Calculated properties

Crystal, Space group, Case, Functional, Average volume per atom [Å³/atom], lab value
B2 RuTa, Pm-3m, -, r2SCAN, 16, volume = 16.19 Å³/atom (diffraction)
D023-ZrGa₃, I4/mmm, -, r2SCAN, 17, -
CuZr, Cm, -, r2SCAN, 17, -
K1 La1 O6 Zr2, Pmm2, -, r2SCAN, 14, -
AlTaO4, C2/m, -, CHGNet 0.3.0 (machine-learned potential), 12, volume = 11.73 Å³/atom (diffraction)
C4 Si3 Ta1, Cm, +0.5% biaxial strain in the (100) plane, PBE, 11, -
Ba1 O6 Ru2 Sr1, Imm2, -, PBEsol, 12, -
zinc-blende GaP, F-43m, -, vdW-DF2, 23, volume = 20.24 Å³/atom (diffraction)